DFT results

ordered Cs0.5Na0.5F (space group No. 63) by r2SCAN+rVV10 → calculated band-gap energy 6.43 eV
SrPbTi2O6 (space group No. 38) by DFT (r2SCAN) → formation energy per atom -2.99 eV/atom
BiCrO4F (space group P21/c), temperature: 300 by Boltzmann equation in r2SCAN+U → directionally averaged κL at 300 K (BTE, r2SCAN+U) 0.95 W/mK, smallest eigenvalue of the κ_lat tensor (r2SCAN+U, T = 300 K) 0.81 W/mK, r2SCAN+U anisotropy ratio (max/min) of the lattice thermal conductivity at 300 K 1.41, mean relative phonon linewidth at 300 K (r2SCAN+U) 6.7 %, off-diagonal share of the phonon thermal conductivity at 300 K in an r2SCAN+U BTE calculation 44.00 %
dehydroxylated pyrophyllite (Al2Si4O11) (space group No. 2) by r2SCAN+rVV10 → volume 12.8 Å3/atom; vs expt.: volume 13.02 Å³/atom (diffraction)
Cu2Al2TeS3 (space group No. 5), (101) surface plane by DFT (r2SCAN) → E_surf 0.53 J/m2
Tl5Hg2Te5 (space group C2/m), gap: HSE06 by r2SCAN+rVV10, with independent particles → film thickness required to reach an optical density of 3 at 193 nm 64 nm, n (film, λ = 193 nm) 0.97, extinction coefficient k of the film at 193 nm 1.77
Ga2TeSe2 (space group I41md) by HISS → calculated Eg (HISS) 2.89 eV, offset of the lowest direct gap above the band gap calculated with HISS 0.10 eV
GeSeS (space group No. 14) by r2SCAN+D4 → density 3.89 g/cm³, energy relative to competing phases 6 meV per atom; vs expt.: GeSeS (β): density 3.6 g/cm³ (phase obtained by shock compression)
NaZnAs (space group No. 129) by hybrid DFT (HSE06) → calculated band-gap energy 1.15 eV
BaMg3GeN4 (space group P-1) by DFT (r2SCAN) → density 4.60 g/cm³, energy relative to competing phases -51 meV per atom, energy of cohesion 4.23 eV/atom
NaRuO4 (space group I41/a) by DFT (r2SCAN) → volume 13.4 Å3/atom
ordered Sr0.75Ca0.25Si2 (space group No. 155), (21-31) surface plane by DFT (r2SCAN) → E_surf 0.81 J/m2
ZnCr5Se8 (space group No. 12) by DFT (r2SCAN) → maximum local magnetic moment 3.36 Bohr magnetons, volume magnetization μ0M 0.66 T, magnitude of the spin polarization at the Fermi level 100 %, E(lowest non-FM order) − E(FM) 8 meV per magnetic atom
RuPt7 (space group No. 225) by DFT (r2SCAN) → net magnetization 0.00 μB/atom
CsYZnTe3 (space group No. 63) by hybrid DFT (HSE06) → calculated lowest direct bandgap 2.14 eV
MgZnSi2P4 (space group No. 82) by HSEsol → net magnetization 0.00 μB/atom